zabuyelite (Li2CO3): calculated and measured properties

Highest zone-center phonon (calculated without LO-TO splitting)
- calculated, DFT (PBE): 1449 cm⁻¹
- calculated, DFT (r2SCAN): 1489 cm⁻¹
- calculated, DFT (PBEsol): 1475 cm⁻¹
- measured: 1468 cm⁻¹ (powder, ATR infrared spectroscopy)

Bulk modulus
- calculated, r²SCAN+rVV10: 60.3 GPa
- calculated, hybrid DFT (HSE06): 58 GPa
- calculated, DFT (r2SCAN): 60 GPa
- measured: 31.5 GPa (powder, high-pressure neutron diffraction)

Volume
- calculated, r²SCAN+D3: 9.42 Å³/atom
- calculated, optB88-vdW: 9.73 Å³/atom
- calculated, BEEF-vdW: 10.21 Å³/atom
- calculated, DFT (r2SCAN): 9.63 Å³/atom
- calculated, DFT (PBE): 10.1 Å³/atom
- calculated, r²SCAN0: 9.46 Å³/atom
- calculated, PBE+D3: 9.64 Å³/atom
- calculated, DFT (LDA): 9.02 Å³/atom
- calculated, PBE0: 9.76 Å³/atom
- calculated, revPBE: 10.66 Å³/atom
- calculated, DFT (PBEsol): 9.701 Å³/atom
- calculated, hybrid DFT (HSE06): 9.78 Å³/atom
- calculated, B3LYP: 9.91 Å³/atom
- calculated, r²SCAN+rVV10: 9.46 Å³/atom
- measured: 9.74 Å³/atom (diffraction)
- measured: 9.73 Å³/atom (diffraction)